Calculated properties

Crystal & Symmetry & System & Method & Remark & Result & measured \\
\hline
YBiO4 & C2/c & - & r2SCAN+rVV10 & - & ρ 7.67 g/cm^3; cohesive energy 5.32 eV per atom & - \\
BaBiCa & I4/mmm & (001) facet & DFT-PBE & - & surface energy σ 0.25 J/m2 & - \\
AsPdSr & P6$_3$/mmc & - & DFT (r2SCAN) & - & ρ 6.28 g/cm^3; energy relative to competing phases -48 meV/atom; cohesive energy 4.00 eV per atom; total density of states (TDOS) at E$_F$ 0.62 per eV per atom & - \\
AlBrO & Pmmn & - & r2SCAN+D4 & - & net magnetic moment μ 0.00 μB/atom & - \\
PbThTe3 & Pnma & - & r2SCAN+rVV10 & - & cell volume per atom 34.5 Å^3/atom & - \\
NV⁻ in strained 3C-SiC (3 back-site Sn atoms, ε = (−0.2, −0.9, −2)%) & - & - & VASP (PBE) & - & axial zero-field splitting 1580 MHz; contact hyperfine parameter a for ¹³C on site C1 66.3 MHz; anisotropic component b of the hyperfine interaction with ¹³C at C1 20.7 MHz & - \\
Mg$_{13}$Nd$_3$Sc$_4$ & P4mm & - & DFT (r2SCAN) & - & cell volume per atom 24.8 Å^3/atom & - \\
AlCaGeH & R$\bar{3}$m & (0001) facet & r2SCAN+rVV10 & - & surface energy σ 0.60 J/m2 & - \\
B2 MgY & - & (210) facet & DFT (r2SCAN) & - & work function 3.28 eV & - \\
55 nm of Si with 1×10²¹ cm⁻³ P on 5×10¹⁸ cm⁻³ B, after 0.001 s at 1250 °C with 5 times the interstitials & - & - & our DFT code (PBEsol) & - & sheet resistance 81.8 Ω/sq; surface concentration of electrically active dopant 42.6 10¹⁹ cm⁻³ & - \\
KNaO & Pnma & - & DFT (r2SCAN) & - & hole self-trapping energy 0.56 eV; hole polaron level above the VBM 1.34 eV & - \\
niobium-doped WS$_2$ with a dopant concentration of 10^20 cm⁻³, grown at 900 °C and anion share 1 & - & - & VASP (PBEsol) & - & log₁₀ of the free-hole density n$_h$ in cm⁻³ 20.00; log₁₀(solubility/cm⁻³) 20.74; supersaturation Δμ -0.438 eV & - \\
OsPS & P2$_1$/c & (100) facet & DFT (r2SCAN) & - & surface energy σ 1.03 J/m2 & - \\
PbS$_6$Sn$_2$ & P$\bar{3}$1m & - & hybrid DFT (HSE06) & - & calculated minimum direct energy gap 1.67 eV & - \\
BaBeIr & P4/nmm & - & r2SCAN+rVV10 & - & net magnetic moment μ 0.00 μB/atom & - \\
N$_8$Ti$_7$ & Cmmm & - & DFT (r2SCAN) & - & ρ 4.96 g/cm^3; cohesive energy 6.56 eV per atom; total density of states (TDOS) at E$_F$ 0.34 per eV per atom & - \\
Ag2Cu2O3 & I41/amd & - & hybrid DFT (HSE06) & - & calculated minimum direct energy gap 2.30 eV & Ag2Cu2O3 (I41/amd): optical gap 2.2 eV (direct, RF sputtered film) \\
BiCl$_3$ & Cmcm & - & HSE06+D3 & - & heat of formation -1.11 eV per atom & BiCl3 (phase not stated): formation enthalpy -379 kJ/mol (298 K) \\
AlF$_2$H & Cc & - & hybrid DFT (HSE06) & - & calculated energy gap 6.82 eV & - \\
orthorhombic GeN$_2$Zn & - & - & HSE06+D3 & - & calculated energy gap 3.44 eV & band gap 3.2 eV \\
ordered Ba$_{0.75}$Sr$_{0.25}$O & R$\bar{3}$m & - & DFT (r2SCAN) & - & ρ 5.79 g/cm^3; energy relative to competing phases 18 meV/atom; cohesive energy 5.20 eV per atom & - \\
GeS$_3$Sn & P2$_1$/c & - & r2SCAN+rVV10 & - & cell volume per atom 24.5 Å^3/atom & volume 24.47 Å³/atom (diffraction) \\
CaNi$_2$Pr$_2$ & P4/mbm & - & DFT (r2SCAN) & 4f moments left out & net magnetic moment μ 0.00 μB/atom & - \\
Ba$_3$CaO$_{20}$Pd$_4$Tb$_8$ & Fdd2 & - & DFT (r2SCAN) & - & cell volume per atom 13.9 Å^3/atom & - \\